Simulation summary

| compound | symmetry | case | theory | remark | result | observed |
|---|---|---|---|---|---|---|
| CuNCO | R-3, #148 | - | r2SCAN+D3(BJ) | - | formation energy per atom 0.3 eV/atom | - |
| LuScSe2 | P-3m1 | - | rMS-RPBEl | - | average volume per atom 22 A^3/atom | - |
| AlB4P3As2 | R3m, #160 | - | DFT-r2SCAN | - | hole effective mass mh* harmonically averaged over directions 0.367 m_0 | - |
| Cu3SbSe4 | I-42m | +2% uniaxial strain along [001], other dimensions held | AM05 | - | mean density of states in a window of roughly ±0.2 eV centred on EF 0.417 states/eV per atom; elastic strain energy 2.507 meV/atom; applied uniaxial stress (σ > 0 for tension) 1.636 GPa | - |
| SbInF6 | R-3, #148 | -2.25% biaxial strain in the (0001) plane, other dimensions held | DFT-HSE06 | doubtful: it relaxed to a cell whose proportions differ from the given one's by over 8% | me* 0.57 m_0 | - |
| C6Cl4O2 | P21/c | at 3 GPa | vdW-DF-C09 | - | average volume per atom 14 A^3/atom | C6Cl4O2 (P21/c) at ambient pressure: volume = 16.71 Å³/atom (123 K, diffraction) |
| Mg5CdS5Se | P3m1, #156 | - | DFT-PBEsol | - | Debye temperature derived from elastic moduli 288.1 K | - |
| ordered GaSe0.625S0.375 | P3m1, #156 | - | MACE-MPA-0+D3(BJ) (machine-learned potential) | - | K0 38 GPa | - |
| AlB3N3P | Amm2, #38 | - | DFT-HSE06 | - | calculated bandgap 0.0 eV | - |
| CoCa2TeO6 | P2_1/c, #14 | spins alternating (001) planes | N12 | - | net magnetic moment μ 0.0 μ_B/atom | - |
| PtCoRhTa | Pmmm, #47 | +1% uniaxial strain along [001], other dimensions held | DFT-r2SCAN | - | net magnetic moment μ 0.2 μ_B/atom | - |
| RhAsS | Pmn21 | - | GW (G₀W₀@HSE06) | - | strong-absorption edge at α = 10 × 10⁴ cm⁻¹ 2.255 eV; reflectivity at 589 nm 42.78 %; refractive index at 589 nm 4.772; optical constant k at λ = 589 nm 0.207; refractive index at 193 nm 1.938; optical constant k at λ = 193 nm 2.615 | - |
| CaLaNi4Ge4 | P4/mmm | - | DFT-PBEsol | - | average volume per atom 17 A^3/atom | - |
| RuNb7 | I4/mmm, #139 | - | GFN1-xTB (tight binding) | - | c44 48.59 GPa; ν_VRH 0.335; longitudinal acoustic velocity (polycrystalline average) 4.533 km s⁻¹; speed of sound (shear waves, polycrystal) 2.260 km s⁻¹; Debye temperature derived from elastic moduli 287.6 K | - |
| CrP2 (chromium diphosphide) | P-6m2, #187 | - | DFT (LDA) | - | lowest optical phonon frequency at Γ (imaginary shown as negative) 305.0 1/cm | - |
| Bi2Se3 (bismuth selenide) | P-3m1, #164 | - | RPA@r2SCAN | - | formation energy per atom -0.4 eV/atom | Bi2Se3 (R-3m): formation enthalpy = -33.45 kcal/mol (298 K, thermochemical measurement) |